First-principles data

Calculations on tetragonal Na$_{2}$LiAsSe$_{4}$ (space group I-4) with WC yield an average volume per atom of 25.2 Å³ per atom.
With PET-OMat-S (machine-learned potential), we obtain for orthorhombic Mg$_{3}$LuTe$_{4}$ (space group Cmmm) an average volume per atom of 27.6 Å³ per atom.
With rev-vdW-DF2, we obtain for tetragonal CSe$_{2}$ (space group P4$_{2}$/mnm) an average volume per atom of 30.5 Å³ per atom.
With LDA, we obtain for orthorhombic GeCl$_{2}$F$_{3}$I (space group Cmce) (remark: doubtful: it relaxed to a cell whose proportions differ from the given one's by over 8%) an average volume per atom of 19.9 Å³ per atom.
With PBEsol, we obtain for MgNi2Zn3Si2 (space group P3m1) an average volume per atom of 13.5 Å³ per atom.
Calculations on Ni2PdAuSn2 (space group P4/nmm) with PET-OMat-S (machine-learned potential) yield an average volume per atom of 17.2 Å³ per atom.
Calculations on Ni2In-type MnFeGe with r2SCAN yield an average volume per atom of 13.3 Å³ per atom.
With HISS, we obtain for rhombohedral Pt$_{2}$NiSi$_{3}$ (space group R3m) (under biaxial strain of -1% in the (11-20) plane) an average volume per atom of 14.9 Å³ per atom.
With PBEsol, we obtain for orthorhombic Y$_{6}$HgIn$_{5}$ (space group Cmmm) an average volume per atom of 25.3 Å³ per atom.
With MACE-MPA-0+D3(BJ) (machine-learned potential), we obtain for monoclinic C$_{5}$H$_{4}$Br$_{2}$OS$_{2}$ (space group C2/c) an average volume per atom of 15.7 Å³ per atom. When it is measured, the volume is 15.00 Å³/atom (100 K, diffraction).
Calculations on Sn3Mg2Se2Te3 (space group Immm) (+1.5% biaxial strain in the (001) plane) with PET-MAD-S 1.6 (machine-learned potential) yield an average volume per atom of 28.6 Å³ per atom.
Calculations on rhombohedral InF$_{3}$ (space group R-3c) with PET-OMat-S (machine-learned potential) yield an average volume per atom of 16.2 Å³ per atom. Measurements on it find a volume of 15.19 Å³/atom (diffraction).
Calculations on triclinic C$_{9}$H$_{9}$ClN$_{2}$O$_{2}$ (space group P-1) (under biaxial strain of +0.8% in the (001) plane) with r2SCAN+D3(BJ)-ATM yield an average volume per atom of 9.8 Å³ per atom. When unstrained C9H9ClN2O2 (P-1) is measured, the volume is 10.20 Å³/atom (298 K, diffraction).
With r2SCAN, we obtain for tetragonal K$_{2}$VFCl$_{4}$ (space group P4/mmm) an average volume per atom of 25.5 Å³ per atom.
Calculations on orthorhombic C$_{2}$Cl$_{4}$N$_{3}$P (space group Cmcm) (under biaxial strain of +0.75% in the (010) plane) with r2SCAN+D3(BJ) yield an average volume per atom of 19.6 Å³ per atom.
With SOGGA, we obtain for IrRh3 (space group Pm-3m) an average volume per atom of 13.5 Å³ per atom.
Calculations on orthorhombic LaBiIn$_{2}$O$_{6}$ (space group Pmn2$_{1}$) (under biaxial strain of +0.5% in the (010) plane) with PET-OMAD-S (machine-learned potential) yield an average volume per atom of 14.0 Å³ per atom.
Calculations on orthorhombic Sc$_{3}$InGaN$_{5}$ (space group Imm2) (under biaxial strain of -4.5% in the (001) plane) with PBEsol yield an average volume per atom of 10.5 Å³ per atom.
Calculations on monoclinic C$_{2}$H$_{6}$Cd (space group P2$_{1}$/c) with r2SCAN+D3(BJ) yield an average volume per atom of 10.0 Å³ per atom. As measured, it has a volume of 11.16 Å³/atom (150 K, diffraction).
Calculations on Gd2Rh3Al (space group R-3m) (at 2.5 GPa) with HSE06 yield an average volume per atom of 17.6 Å³ per atom.
Calculations on hexagonal PtAg$_{15}$ (space group P-6m2) with r2SCAN yield an average volume per atom of 17.2 Å³ per atom.
Calculations on trigonal Ti$_{3}$SbO$_{2}$ (space group P-3m1) (at 9 GPa) with r2SCAN+SOC yield an average volume per atom of 12.3 Å³ per atom.
Calculations on Ti$_{3}$AlC$_{2}$ MAX phase (under biaxial strain of -3% in the (11-20) plane) with PET-MAD-S 1.6 (machine-learned potential) yield an average volume per atom of 12.2 Å³ per atom.
With PBEsol, we obtain for famatinite-type In$_{3}$GaAs$_{4}$ (space group I-42m) (+3% uniaxial deformation along [001]) an average volume per atom of 27.0 Å³ per atom.
Calculations on Os4Rh5 (space group I4/mmm) with r2SCAN+rVV10 yield an average volume per atom of 13.7 Å³ per atom.
With HSE06, we obtain for tetragonal MnRh$_{2}$Cd$_{4}$ (space group P4/mmm) an average volume per atom of 18.9 Å³ per atom.
Calculations on tetragonal Pd$_{2}$Co$_{3}$Pt$_{2}$Ni (space group I-4m2) (under biaxial strain of -0.75% in the (100) plane) with PET-OMat-S (machine-learned potential) yield an average volume per atom of 13.2 Å³ per atom.
Calculations on Ti3Rh2Cu2Al (space group Pmm2) (+1.6% biaxial strain in the (001) plane) with MACE-MPA-0 (machine-learned potential) yield an average volume per atom of 14.8 Å³ per atom.
With r2SCAN+D3(BJ), we obtain for monoclinic S (space group C2/m) (at 2 GPa) an average volume per atom of 21.4 Å³ per atom. In experiments on S (Fddd) at ambient pressure, the volume is 25.78 Å³/atom (diffraction).
Calculations on NiWSe4 (space group P2/c) (+1.5% uniaxial strain along [100]) with PBEsol yield an average volume per atom of 18.5 Å³ per atom.
With TM, we obtain for LaTlInBiSe4 (space group P2/m) an average volume per atom of 30.2 Å³ per atom.
With PBEsol, we obtain for hexagonal MgZrTe$_{2}$ (space group P6$_{3}$/mmc) (at 2 GPa) an average volume per atom of 23.9 Å³ per atom.